Simulation summary

Zn2Cd4MgTe7 in Imm2, substitutional mercury impurity at the zinc site (Hg_Zn) (site 1 of 2), 1 of 4 replaced / DD-r²SCANH / calculated largest E_g near the Fermi energy: 1.802 eV / calculated energy gap between occupied and unoccupied states: 1.802 eV
AlGa4InSb6 in Cm / DFT-PBEsol / aggregate shear-wave velocity V_S: 2.297 km/s / Debye characteristic temperature from elastic data: 246.1 K
Ba2CaWO6 in Fm-3m, (110) surface, 11.8 Å film / HISS+SOC / calculated band gap E_g: 4.58 eV; vs experiment: bulk Ba2CaWO6 (I4/m): optical gap = 3.6 eV (at room temperature, from the onset of optical absorption)
CrW2Se4Te2 in P3m1, neutral tellurium-on-tungsten antisite defect (Te_W) (site 2 of 2), vs. pure elements, 36 atoms/cell / PET-OMat-S (machine-learned potential) (remark: doubtful: it includes the strain energy of another functional's geometry) / formation energy E_f: 5.23 eV
RhRuMgSi(110) surface in F-43m, t_film = 10.5 Å / r²SCAN+SOC (remark: doubtful: it includes the strain energy of another functional's geometry) / surface energy γ: 1.90 J/m2
Sn2CaSrO6 in Pmn21, substitutional nitrogen impurity at the oxygen site (N_O) (site 4 of 4), 1 of 24 replaced / DFT-PBEsol (remark: doubtful: the cell isn't fully relaxed) / total magnetic moment per cell: 1 μB / maximum local spin moment: 0.664 μB
KHgC2N2I in Cmcm, neutral I-on-Hg antisite, 28-atom cell / DFT-HSE06 (remark: doubtful: a missing or small moment may come from starting with too little spin, or none) / calculated largest E_g near the Fermi energy: 3.696 eV / total magnetic moment per cell: 0.000 μB / maximum local spin moment: 0.000 μB
Ag2MgSiTe2S2 in C2 / DFT-r2SCAN / bulk elastic modulus: 49 GPa
CaZrO3 in Cmcm / DFT-PBEsol / ΔE_f: -3.33 eV per atom; vs experiment: CaZrO3 (Pnma): formation enthalpy = -1767 kJ/mol (298 K, Kubaschewski's thermochemical tables)
Cu2Pt7 in P-31m, substitutional silver impurity at the copper site (Ag_Cu), 1 of 6 replaced / DFT-PBEsol / ΔE_sub: 0.51 eV
MoTaS3Se in R3m, substitutional arsenic impurity at the selenium site (As_Se), 1 of 4 replaced / r²SCAN+D3(BJ) / a-axis lattice constant: 3.292 angstrom / unit-cell parameter c: 36.40 angstrom / mean dopant-site bond length (CN = 3): 2.548 angstrom / ΔV_atom/V_atom: -0.602 %
InAu2Zr2 in P42/mnm / DFT-PBEsol / volume: 19.8 Å^3/atom
Al2GaAu3 in P21/m, neutral gallium-on-aluminum antisite defect (Ga_Al) (8-fold site), vs. pure elements, 24 atoms/cell / DFT-HSE06 (remark: doubtful: it includes the strain energy of another functional's geometry) / formation energy E_f: 0.39 eV
Sc5YN6 in P2/m / DFT-PBEsol / mean nearest-neighbour (NN) distance of scandium for a coordination number of 6: 2.260 angstrom
Pb6SnPTe6 in P1, close pair / DFT-HSE06 (remark: doubtful: it includes the strain energy of another functional's geometry) / pairwise interaction energy ΔE_int (positive = repulsive): -0.403 eV
MgRhCoSi in F-43m, (110) surface, 6.2 Å film / MACE-MPA-0 (machine-learned potential) / surface energy γ: 1.35 J/m2
CuPN2 in Fdd2 / DFT-PBEsol (remark: doubtful: it relaxed to a cell whose proportions differ from the given one's by over 8%) / volume: 9.5 Å^3/atom
MnNiF6 in R-3, (11-20) surface, 12.4 Å film / DFT-r2SCAN / magnetic moment: 0.62 Bohr magnetons per atom
ZnLa2O4 in P-1, substitutional sulfur impurity at the oxygen site (S_O) (site 4 of 4), 1 of 16 replaced / r²SCAN+D3(BJ) / ΔE_sub: 1.57 eV
M-type TaGdO4, substitutional titanium impurity at the tantalum site (Ti_Ta), 1 of 4 replaced / DFT-r2SCAN / ΔE_sub: 2.47 eV
Co2Ni3 in I4/mmm / DFT-r2SCAN / density: 9.219 g/cm³ / mean nearest-neighbour distance: 2.441 angstrom / mean nearest-neighbour (NN) distance of nickel for a coordination number of 12: 2.465 angstrom; vs experiment: Co0.4Ni0.6 (alloy, Fm-3m): density = 9 g/cm³ (film, electrodeposited)
Pd4RhY5(101) surface in P4/mmm, t_film = 10.1 Å / DFT-r2SCAN / work function Φ: 3.52 eV
Nb2Ta3Se4 in Cm / SCAN+rVV10 (remark: doubtful: it includes the strain energy of another functional's geometry) / mixing energy relative to Nb5Se4 and Ta5Se4 in the I4/m structure: 17.86 meV per atom
Rh3Nb(111) surface in Pm-3m, t_film = 4.4 Å / DFT (LDA) / work function Φ: 5.17 eV
Zn2CaSb2 in Amm2 / PET-OMat-S (machine-learned potential) / ΔE_f: -0.38 eV per atom
Hg3ZnS2Se2 in Pmm2, As substituting for Se, 1 in 8 / DFT-PBEsol / ΔE_sub: 1.35 eV
Ir5Cr in P-62m / SevenNet-l3i5 (machine-learned potential) (remark: without LO-TO splitting) / highest-frequency Γ mode without LO–TO splitting: 251 1/cm
In3Hg2Li3S8 in P-4 / DFT-HSE06 / density: 4.500 g/cm³ / mean nearest-neighbour distance: 2.465 angstrom / a-axis lattice constant: 5.773 angstrom / unit-cell parameter c: 11.33 angstrom / mean nearest-neighbour (NN) distance of sulfur for a coordination number of 4: 2.485 angstrom
AgW3 in Immm / EAM (force field) (remark: doubtful: it relaxed to a cell whose proportions differ from the given one's by over 8%; without LO-TO splitting) / highest-frequency Γ mode without LO–TO splitting: 227 1/cm
AgAu2(001) surface in I4/mmm, t_film = 6.1 Å / DFT-HSE06 (remark: doubtful: it includes the strain energy of another functional's geometry) / surface energy γ: 0.88 J/m2
Ag6SiSO8 in I41/amd, substitutional tantalum impurity at the silver site (Ta_Ag) (5-fold site), 1 of 12 replaced / DFT-PBEsol / ΔE_sub: -2.31 eV
Cu5Pd6Ge, (010)-oriented film, around 13 Å in thickness, indices relative to the ordered structure's axes, outermost Cu exchanged for Ag / DFT-r2SCAN (remark: doubtful) / mean density of states in a window of roughly ±0.2 eV centred on E_F: 0.241 states/eV per atom